DFT results

Al2Ni3Ca [P6/mmm], under 8 GPa pressure | vdW-DF3-opt1 | volume 13.8 Å³ per atom
Zn5CdS6 [R3m] | PBEsol | volume 20.1 Å³ per atom
In3Al2SbAs4 [R3m] | HSE06 | volume 27.4 Å³ per atom
SnAu2Cd [Fm-3m] | HISS+SOC | volume 20.1 Å³ per atom
AlGaZnS2O2 [C2], (001) plane strained biaxially by -1% | PBEsol | volume 16.0 Å³ per atom
Ge5Si3 [Cm], -2% biaxial strain in the (010) plane | B3LYP+SOC | volume 21.9 Å³ per atom
InTa3C [Cmcm] | HSE06 | volume 16.0 Å³ per atom
HfTa2Pt2S10 [C2/m], +0.75% biaxial strain in the (100) plane | rVV10 | volume 20.8 Å³ per atom
In2NiAg3 [Pm] | HISS (remark: doubtful: it relaxed to a cell whose proportions differ from the given one's by over 8%) | volume 17.5 Å³ per atom
Pt2RuZr3 [P4/mmm] | MACE-MPA-0 (machine-learned potential) | volume 18.6 Å³ per atom
AlGe2Sb [I-42d] | HISS | volume 26.0 Å³ per atom
HgCd2Mg2Te5 [Imm2], (100) plane strained biaxially by -0.8% | r²SCAN | volume 34.4 Å³ per atom
GaMn [P2_13], under 10 GPa pressure | MACE-MPA-0 (machine-learned potential) | volume 13.3 Å³ per atom
CdCo3O4 [P-4m2] | PBEsol (remark: not the ground state) | volume 11.9 Å³ per atom
InPd3Pt4 [I4/mmm] | SevenNet-0 (machine-learned potential) | volume 16.1 Å³ per atom
LiCu3SSe [P3m1] | PBEsol | volume 19.7 Å³ per atom
Al4PN3 [Pm-3m] | HSE06 | volume 10.3 Å³ per atom
LaFBr2 [P63/mmc] | HSE06+D3 | volume 27.4 Å³ per atom
ordered Si0.5Ge0.5O2 [I-4], superlattice with 1/1 periodicity | PBEsol | volume 15.5 Å³ per atom
CuIrSc2 [Fm-3m] | r²SCAN | volume 16.7 Å³ per atom
BaHBrCl [Pm], (001) plane strained biaxially by +0.5% | r²SCAN | volume 27.3 Å³ per atom
K3Ag3Sb2 [R-3m] | PET-OMat-S+D3(BJ) (machine-learned potential) | volume 29.7 Å³ per atom
L12 Al3Ta | HSE12 | volume 15.6 Å³ per atom [lab value: Al3Ta (I4/mmm): volume 15.75 Å³/atom (293 K, diffraction)]
PtCuW2 [P4/mmm] | r²SCAN | volume 14.6 Å³ per atom